Computed values

Pd3Pb2S2 (R-3m); r²SCAN; formation energy from the elements -0.5 eV per atom
chalcopyrite CdGeAs2 (I-42d); HSE; calculated bandgap energy 0.5 eV; vs lab value: band gap = 0.53 eV
iron nickel nitride (FeNi4N) (Cmmm, No. 65), (010) facet; r²SCAN; r2SCAN E_ads(H2O, molecular) -0.19 eV
InGa4As5 (P21), (10-3) surface; r²SCAN+rVV10; E_surf 0.7 J/m^2
3R-CuAlO2; r²SCAN; formation energy from the elements -2.3 eV per atom
magnesium indium telluride (MgIn3Te4) (I-42m, No. 121); r²SCAN+rVV10; formation energy from the elements -0.4 eV per atom
Zn3Ti2Se3S4 (P-3, No. 147); r²SCAN; density 3.95 g/cm^3; energy relative to competing phases 72 meV per atom; energy of cohesion 3.86 eV per atom
Hf-Cu-Pb compound Hf8Cu5Pb2 (P4/mmm, No. 123); r²SCAN; net magnetization 0.0 μB/atom
MnTa2O6 (P42/mnm); HSE; calculated bandgap energy 3.3 eV
Zr2MoCN (P4/nmm), (001) surface; r²SCAN; E_surf 1.3 J/m^2
potassium copper aluminum telluride (K2Cu3AlTe4) (C222, No. 21), H_i defect; r²SCAN, against HSE06's band edges; donor level below the CBM 1.25 eV; acceptor charge transition level referenced to the VBM 0.66 eV; depth ΔE of the deepest defect level from the closer of Ec and Ev 0.66 eV; formation energy of interstitial H⁺ with the Fermi level at the valence band maximum 1.16 eV
Ni-Zn-Ga compound Ni5Zn6Ga2 (I-43m, No. 217), (100) facet, spin polarization neglected; r²SCAN; E_surf 1.6 J/m^2